Calculated properties

TPSS gives NaLiTa2O6 (space group Cmmm) a calculated lowest direct bandgap of 2.886 eV. HSE06@PBE predicts that MgSeO4 (space group Cmcm) (on the lattice of MgSO4) has a calculated lowest direct bandgap of 5.306 eV. HSE06 predicts that AgBiO2 (space group P4mm) (at 6 GPa) has a calculated lowest direct bandgap of 1.397 eV. LDA gives MgAl2O4 (space group R3m) a calculated lowest direct bandgap of 4.517 eV. HSE06 predicts that ordered CdS<sub>0.5</sub>Te<sub>0.5</sub> (space group P3m1) (biaxially strained by +1.5% in the (0001) plane, cell otherwise fixed) has a calculated lowest direct bandgap of 0.690 eV. HSE06@PBE predicts that 2H-tin(IV) sulfide ([11-20]–[0001] shear strain: +1.5%) has a calculated lowest direct bandgap of 2.587 eV. In experiments on unstrained SnS2 (P-3m1), the smallest direct gap is 2.88 eV (optical measurement). TPSS predicts that SnSi<sub>2</sub>Ge<sub>3</sub> (space group I-4m2) (+1.5% equibiaxial strain in (001)) (remark: doubtful: the gap is so narrow that the bands may be crossed or inverted) has a calculated lowest direct bandgap of 0.133 eV. GW (G0W0@PBE) gives hexagonal boron nitride a calculated lowest direct bandgap of 5.145 eV. In experiments on BN (hexagonal (h-BN), P63/mmc), the smallest direct gap is 6.45 eV (film, doped, 300 K, photocurrent excitation spectroscopy). HSE06+D4 predicts that delafossite silver indium oxide (space group R-3m) (-2.4% equibiaxial strain in (10-10)) has a calculated lowest direct bandgap of 2.765 eV. In experiments on unstrained AgInO2 (3-layer polytype, R-3m), the smallest direct gap is 3.0 eV (powder, diffuse reflectance). HSE06 gives YCl<sub>3</sub> (yttrium(III) chloride) (space group Pm-3m) a calculated lowest direct bandgap of 5.854 eV. PBE gives K<sub>2</sub>Ge<sub>2</sub>Se<sub>5</sub> (space group C2/c) a calculated lowest direct bandgap of 1.234 eV. GW (G0W0@PBE) predicts that InAlPSb (space group Pmm2) (+1% equibiaxial strain in (001)) has a calculated lowest direct bandgap of 0.659 eV. PBEsol gives ScIn<sub>2</sub>BN<sub>4</sub> (space group P3m1) a calculated lowest direct bandgap of 0.717 eV. revTPSS predicts that orthorhombic lanthanum tantalate has a calculated lowest direct bandgap of 3.498 eV. WC gives Bi<sub>2</sub>O<sub>3</sub> (bismuth(III) oxide) (space group R-3c) (at the lattice parameters of Tl<sub>2</sub>O<sub>3</sub>) a calculated lowest direct bandgap of 2.327 eV. When unstrained Bi2O3 (β, tetragonal, P-421c) is measured, the band gap is 2.58 eV. HSE06@PBE gives an ultrathin sheet of Bi<sub>3</sub>SbTe<sub>6</sub> (ε = +2% along the shortest lattice translation, zero transverse strain) a calculated lowest direct bandgap of 1.550 eV. GFN1-xTB (tight binding) gives Ge3Si7 (space group R3m) (-1.5% biaxial strain in the (0001) plane) (remark: doubtful: the gap is so narrow that the bands may be crossed or inverted) a calculated lowest direct bandgap of 0.963 eV. HSE06@PBE predicts that SiO<sub>2</sub> (silicon dioxide) (space group P6<sub>2</sub>22) has a calculated lowest direct bandgap of 7.565 eV. In experiments on SiO2 (P42/mnm), the optical gap is 8.75 eV (single crystal, 290 K, optical absorption threshold). r2SCAN+D3(BJ) predicts that Hg2ClI (space group I4mm) has a calculated lowest direct bandgap of 2.796 eV. HSE06 predicts that Pb2SSe (space group P2/m) (+2% biaxial strain in the (010) plane, other dimensions held) has a calculated lowest direct bandgap of 0.858 eV. When unstrained PbS0.5Se0.5 (alloy, Fm-3m) is measured, the band gap is 0.33 eV (300 K). r2SCAN gives the gallium aluminum arsenide GaAl<sub>5</sub>As<sub>6</sub> (space group Cm) a calculated lowest direct bandgap of 1.927 eV. WC gives the thallium silver selenide TlAg<sub>3</sub>Se<sub>2</sub> (space group C2/m) (-0.8% equibiaxial strain in (001)) a calculated lowest direct bandgap of 0.425 eV. PBE0@PBE gives In2Ga3Al3N8 (space group Pm) (+1% biaxial strain in the (100) plane) a calculated lowest direct bandgap of 3.292 eV. WC gives TiO2 (space group P42/nmc) (on the lattice of ZrO2) a calculated lowest direct bandgap of 2.061 eV. Measurements on unstrained TiO2 (anatase, I41/amd) find a smallest direct gap of 3.5 eV. HSE06@PBE gives akimotoite (MgSiO3) (space group R-3) a calculated lowest direct bandgap of 8.072 eV. When MgSiO3 (enstatite, Pbca) is measured, the band gap is 8.8 eV (300 K, normal-incidence specular reflectance). HSE06@PBE gives the lithium tantalum niobium oxide Li<sub>2</sub>TaNbO<sub>6</sub> (space group C2) (uniaxial strain ∥ [001]: +1%, transverse dimensions constant) a calculated lowest direct bandgap of 5.883 eV. HSE06@PBE gives ordered In<sub>0.5</sub>Ga<sub>0.5</sub>Se (space group R3m) (at the lattice parameters of InGaS<sub>2</sub>) a calculated lowest direct bandgap of 1.552 eV. GW (G0W0@PBE) predicts that PBr<sub>3</sub> (phosphorus tribromide) (space group P6<sub>3</sub>) has a calculated lowest direct bandgap of 5.006 eV. TPSS gives a sheet of SnPtS4 (+1% biaxial strain in its plane) a calculated lowest direct bandgap of 1.861 eV. HSE06@PBE predicts that NaZn<sub>2</sub>BO<sub>3</sub>F<sub>2</sub> (space group R32) (under 5 GPa pressure) has a calculated lowest direct bandgap of 5.561 eV. GW (G0W0@PBE) predicts that ordered Cd<sub>0.5</sub>Hg<sub>0.5</sub>S (space group P3m1) has a calculated lowest direct bandgap of 0.721 eV. HSE06@PBE gives ordered Ge<sub>1.5</sub>Sn<sub>1.5</sub>N<sub>4</sub> (space group P-6) (biaxially strained by +2.4% in the (0001) plane, cell otherwise fixed) a calculated lowest direct bandgap of 1.302 eV.